First-principles data

We ran GGA-PBEsol on cubic barium tin oxide (Pm-3m, No. 221) and found that its density is 7.21 g/cm3 and its formation energy with respect to competing phases is -29 meV per atom. In the lab, BaSnO3 (Pm-3m) shows a density of 7.238 g/cm³.
When the (11-22) face of LaAl2 (lanthanum dialuminide) (P6/mmm, No. 191) is calculated with r²SCAN, the work function φ is 3.31 eV.
We ran r²SCAN on the (0001) surface of Ge3SiO (P3) (remark: may be polar) and found that its surface energy per unit area is 1.29 J m-2.
When PdPt5 (C2/m) is calculated with r²SCAN (remark: the magnetic order is undecided), the maximum atomic magnetic moment μ_max is 0.24 Bohr magnetons, the magnetization is 0.15 T, the abs(P(EF)) is 17 % and the energy of the lowest non-ferromagnetic order relative to the ferromagnetic state is 0.0 meV per magnetic atom.
When lithiowodginite (LiTa3O8) is calculated with r²SCAN, the density is 8.18 g/cm3, the formation energy with respect to competing phases is -10 meV per atom and the crystal binding energy relative to isolated atoms is 7.05 eV/atom.
We ran r²SCAN+U+rVV10 on the (001) face of Ni(NO3)2 (nickel dinitrate) (P-1, No. 2) and found that its surface energy per unit area is 0.13 J m-2.
We ran r²SCAN+rVV10, against HSE06's band edges on a Na substitutional on Ca in Ca1 Hg1 O2 (R-3m, No. 166) and found that its acceptor transition level of the dopant relative to the valence-band maximum is 0.75 eV and its deepest defect level measured from the nearest band edge is 0.75 eV.
We ran r²SCAN on Lu1 Nb3 O6 (P6_3/mcm, No. 193) and found that its volume per atom is 12.5 A^3/atom.
We ran r²SCAN+rVV10 on S5 Te1 W3 (Cm, No. 8) and found that its total magnetic moment per atom is 0.00 μB/atom.
We ran r²SCAN on N5 Th4 Ti1 (Pmmn, No. 59) and found that its density is 10.83 g/cm3, its formation energy with respect to competing phases is 42 meV per atom, its crystal binding energy relative to isolated atoms is 6.97 eV/atom and its N(EF) is 0.37 per eV per atom.
When La1 Pd3 S4 (Pm-3n, No. 223) is calculated with LDA, the volume per atom is 18.2 A^3/atom.
When the (011) surface of Sc4GeS3 (Pnnm) is calculated with r²SCAN, the r2SCAN molecular adsorption energy of NH3 is -1.14 eV.
When ordered CsBa0.5Sr0.5H3 (P2_1/c, No. 14) is calculated with an estimate of Ce³⁺'s light (r²SCAN+U ΔSCF and a learned potential's force constants, scaled to measurement), the est. Ce(III) 5d-to-4f transition energy in emission is 2.01 eV.
When H2 Li1 O4 V1 (P1, No. 1) is calculated with r²SCAN+rVV10, the density is 2.42 g/cm3 and the crystal binding energy relative to isolated atoms is 4.76 eV/atom.
We ran r²SCAN on Ni1 Ti3 (P4_2/nbc, No. 133) and found that its E_form is -0.17 eV/atom.
We ran derived from a search for surface states (r²SCAN) on calcite-type indium orthoborate (R-3c, No. 167) and found that its surface-to-bulk band gap ratio (semilocal DFT) is 80 %.
When In1 Lu1 O3 (P6_3cm, No. 185) is calculated with r²SCAN, the E_form is -2.82 eV/atom.
We ran r²SCAN on Cu5 Pt27 (Cmmm, No. 65) and found that its volume per atom is 14.8 A^3/atom.
We ran r²SCAN+rVV10 on the (100) surface of TeSeO4 (P21) and found that its IP is 7.66 eV.
We ran r²SCAN+rVV10 on Ag1 F7 Hf1 (P2_1, No. 4) and found that its E_form is -2.71 eV/atom.
When a neutral Ga vacancy in Na2GaAlO4 (P2/m) (Ga-rich) is calculated with r²SCAN, the energy of formation is 9.55 eV.
We ran the study of a defect (r²SCAN, against HSE06's band edges, with one trapped carrier's self-interaction removed) on K on Ba's site in BaPbSe2 (C2/c) and found that its energy of formation of the defect with the Fermi energy at the gap centre, in the growth limit that favours it is -0.36 eV.
We ran r²SCAN on ordered Ga0.5Al1.5O3 (Cm, No. 8) and found that its E_form is -2.99 eV/atom.
We ran r²SCAN on Rh1 Ta1 (P4/mmm, No. 123) and found that its density is 15.10 g/cm3, its formation energy with respect to competing phases is 23 meV per atom, its crystal binding energy relative to isolated atoms is 7.20 eV/atom and its N(EF) is 0.71 per eV per atom.
We ran r²SCAN on Al2 O1 Ti6 (Fm-3m, No. 225) and found that its calculated VBM–CBM gap is 0.00 eV.
We ran r²SCAN on In1 Rh2 Th1 (P6_3/mmc, No. 194) and found that its volume per atom is 20.3 A^3/atom.
When Bi7 Mg5 Te16 (R3m, No. 160) is calculated with r²SCAN+rVV10, the E_form is -0.50 eV/atom.
We ran HSE06 on Ca1 Na2 O4 (P2_1/c, No. 14) and found that its calculated direct gap Eg^dir is 4.55 eV, its density is 2.81 g/cm3 and its formation energy with respect to competing phases is 74 meV per atom.
We ran r²SCAN on Zr2TaWC4 (P63/mmc) and found that its bulk elastic modulus is 296 GPa.
We ran r²SCAN on As7 I1 Sr2 (102) (P2_1/m, No. 11) and found that its surface energy per unit area is 0.22 J m-2.
We ran r²SCAN on Al1 Cu1 Pt4 (Cm, No. 8) and found that its E_form is -0.51 eV/atom.
We ran r²SCAN on As4 Mg1 Sc3 (Pm-3m, No. 221) and found that its total magnetic moment per atom is 0.00 μB/atom.